| Compound | Symmetry | System | Method | Remark | Result | observed |
|---|---|---|---|---|---|---|
| O4 Si1 Sn1 | Pmn2₁ | - | PBE | - | lattice constant a 2.985 Å; lattice constant b 9.176 Å; lattice constant c 4.479 Å; density 5.706 g/cm³; mean distance to the nearest neighbour 1.879 Å; mean distance from Sn to its 6 nearest neighbours 2.049 Å | - |
| gray As | R3̄m | - | PBEsol | - | lattice constant a 3.786 Å; lattice constant c 10.14 Å; density 5.929 g/cm³; mean distance to the nearest neighbour 2.537 Å; mean distance from As to its 6 nearest neighbours 2.782 Å | a = 3.76, c = 10.548 Å (α (metallic, rhombohedral), 299 K), density = 5.7 g/cm³ (trigonal, native mineral) |
| Hg1 Se2 Zn1 | P3m1 | Cd_Zn (site 2 of 2), 1 in every 8 substituted | PBE | - | lattice constant a 4.256 Å; lattice constant c 14.04 Å; mean distance from the doped site to its 4 nearest neighbours 2.681 Å; change in volume per atom 1.446 % | - |
| Ba2 O6 Ti1 Zr1 | P4mm | F_O (next to 1 Ti), 1 in every 24 substituted | PBEsol | - | lattice constant a 5.740 Å; lattice constant c 4.150 Å; mean distance from the doped site to its nearest neighbour 2.234 Å; change in volume per atom -0.067 % | - |
| Zr2TaNbN4 | Pmm2 | Ti substituting for Nb, 1 in 4 | r2SCAN | - | lattice constant a 3.066 Å; lattice constant b 5.504 Å; lattice constant c 5.329 Å; mean distance from the doped site to its 6 nearest neighbours 2.204 Å; change in volume per atom -0.508 % | - |
| LiPt7 | Fm-3m | - | PBE | - | lattice constant a 7.848 Å | a = 7.725 Å (diffraction) |
| HfSnS4 | P-3m1 | As substituting for S (next to 3 Hf), 1 in 16 | PBE+D3(BJ) | - | lattice constant a 3.641 Å; lattice constant c 11.40 Å; mean distance from the doped site to its 3 nearest neighbours 2.690 Å; change in volume per atom -1.100 % | - |
| N2 Nb1 Zr1 | Pmma | - | PBEsol | - | lattice constant a 5.471 Å; lattice constant b 3.058 Å; lattice constant c 5.300 Å | - |
| Ga1 In1 N2 | P4̄m2 | biaxially strained by -0.5% in the ordered crystal's own (001) plane | PBEsol | - | lattice constant a 3.320 Å; lattice constant c 4.811 Å | - |
| Cd1 Ge1 Sr1 Te4 | P4̄2m | - | PBE | - | lattice constant a 8.396 Å; lattice constant c 6.986 Å; density 5.280 g/cm³; mean distance to the nearest neighbour 2.801 Å; shortest distance between two atoms 2.640 Å | - |
| C1 Ge1 Si2 | P6₃mc | N_C, 1 in every 8 substituted | PBE | - | lattice constant a 3.475 Å; lattice constant c 11.85 Å; mean distance from the doped site to its 4 nearest neighbours 2.068 Å; change in volume per atom 0.592 % | - |
| Co1 Cu6 Pt1 | P4/mmm | - | PBE | - | lattice constant a 3.693 Å; lattice constant c 7.257 Å | - |
| beta-Ag₂Te | - | - | r2SCAN | - | lattice constant a 7.992 Å; lattice constant b 4.497 Å; lattice constant c 9.054 Å | a = 8.162, b = 4.467, c = 8.973 Å (monoclinic beta phase, P21/c setting, on the paper's own axes) |
| B1 C2 N1 | Pmm2 | - | PBE | - | lattice constant a 2.538 Å; lattice constant b 2.566 Å; lattice constant c 3.645 Å | - |
| Ag1 Cu1 Ti2 | P4mm | - | PBEsol | - | lattice constant a 3.154 Å; lattice constant c 6.077 Å | - |
| hexagonal La2O3 | P-3m1 | under +2% of biaxial strain in the (0001) plane | PBE | - | lattice constant a 4.016 Å; lattice constant c 6.033 Å | unstrained La2O3 (hexagonal, P-3m1): a = 3.937, c = 6.13 Å |
| TiSi | Cmmm | under +0.8% of biaxial strain in the (010) plane | PBEsol | - | lattice constant a 3.660 Å; lattice constant b 4.073 Å; lattice constant c 3.816 Å | - |
| Al1 Mn1 O3 | P1̄ | - | r2SCAN | - | lattice constant a 4.778 Å; lattice constant b 4.908 Å; lattice constant c 5.160 Å | - |
| Mn1 O4 Se1 | Cmcm | - | PBEsol | not the ground state | lattice constant a 5.560 Å; lattice constant b 8.350 Å; lattice constant c 6.730 Å | - |
| tetragonal AgGaS₂ | - | - | PBE | - | lattice constant a 5.774 Å; lattice constant c 10.62 Å; density 4.533 g/cm³; mean distance to the nearest neighbour 2.379 Å; shortest distance between two atoms 2.318 Å | a = 5.755 Å, density = 4.72 g/cm³ (chalcopyrite, X-ray) |
| Pt5InP | P4/mmm | Ga substituting for P, 1 in 4 | PBE | - | lattice constant a 4.002 Å; lattice constant c 7.113 Å; mean distance from the doped site to its 8 nearest neighbours 2.532 Å; change in volume per atom 0.919 % | - |
| N2 Si1 Zn1 | P3m1 | - | PBE | - | lattice constant a 3.072 Å; lattice constant c 5.271 Å | - |
| SrGa2Al2 | C2/m | La substituting for Sr, 16.7% La | PBEsol | - | lattice constant a 11.71 Å; lattice constant b 4.429 Å; lattice constant c 8.754 Å; mean distance from the doped site to its 16 nearest neighbours 3.412 Å; change in volume per atom -0.811 % | - |
| fcc Au | - | - | PBEsol | - | lattice constant a 4.081 Å; density 19.25 g/cm³; mean distance to the nearest neighbour 2.885 Å; shortest distance between two atoms 2.885 Å | a = 4.07 Å (cubic), density = 19.32 g/cm³ (ccp, 293 K) |